First-principles data

Task: estimate the DFT (LDA) result for Nb2Pt2Se5Te3 (P3m1) (on the lattice of Ti2Pt2Se5Te3) (remark: doubtful: the average over energy may be far from the value at the Fermi level itself, and can even change the other way).
Answer: N(E) within ~0.4 eV of EF 0.552 states/eV per atom

Task: estimate the DFT (PBEsol) result for Ag12CuIn3 (#123) (-2.4% uniaxial strain parallel to [110]).
Answer: N(E) within ~0.4 eV of EF 0.304 states/eV per atom and uniaxial stress (tension positive) -3.026 GPa

Q: What does GFN1-xTB (tight binding) give for HfTi3Se8 (#12) ((001) plane strained biaxially by +1.5%) (remark: doubtful: it relaxed to a cell whose proportions differ from the given one's by over 8%)?
A: The N(E) within ~0.4 eV of EF is 1.659 states/eV per atom, the E(ε) − E(0) is 3.086 meV/atom and the average in-plane stress (tensile positive) is 1.707 GPa.

In experiments on Sr2CoO3Cl (P4/nmm), the ordered moment is 2.82 μB (for Co, at 3 K, by neutron diffraction, on a powder).
Task: estimate the r2SCAN+rVV10 result for Sr2CoO3Cl (#129) (AFM stacking of FM (100) layers) (remark: doubtful: the run may have ended in a false, metastable or unconverged electronic or spin state).
Answer: N(E) within ~0.4 eV of EF 0.444 states/eV per atom and max. atomic spin moment ms 2.513 μB

Task: estimate the DFT (PBEsol) result for Co3Ag6Sn2Bi (P3m1).
Answer: N(E) within ~0.4 eV of EF 0.735 states/eV per atom, degree of spin polarisation around EF -32.90 % and max. atomic spin moment ms 1.153 μB

Task: estimate the HISS+SOC result for BaPb2Ag3O6 (#12).
Answer: N(E) within ~0.4 eV of EF 0.140 states/eV per atom

Task: estimate the OFR2 result for Sn2Ta2SSe7 (#156).
Answer: N(E) within ~0.4 eV of EF 0.342 states/eV per atom

Q: What does DFT (PBEsol) give for Sn6S5 (C2/m) (+1.6% uniaxial strain along [001])?
A: The N(E) within ~0.4 eV of EF is 0.309 states/eV per atom, the E(ε) − E(0) is 0.589 meV/atom and the uniaxial stress (tension positive) is 0.525 GPa.